Calculated properties

| Compound | Space group | Case | Method | Remark | Result | expt. |
|---|---|---|---|---|---|---|
| delafossite CuRhO2 | R-3m | (10-10) surface, 4.4 Å film | GGA-PBEsol | - | surface energy 1.1 J m⁻² | - |
| Al4BaCaGa4 | Cmmm, no. 65 | - | GGA-PBE | - | ρ_calc 4.281 g/cm³; mean nearest-neighbour (NN) spacing 2.779 Å; cell parameter a 6.259 Å; length of lattice vector b 11.18 Å; cell length c 6.254 Å; mean Al–neighbor distance (4 nearest neighbors) 2.673 Å | - |
| PtNiCuZn | Pmm2 | (110) surface, 4.3 Å film | GGA-PBE | doubtful | N(E) within ~0.2 eV of E_F 0.958 states/eV per atom | - |
| tetragonal perovskite O3PbTi | - | - | GGA-PBE | - | atomic volume 14 A^3/atom | volume = 12.68 Å³/atom (298 K, diffraction) |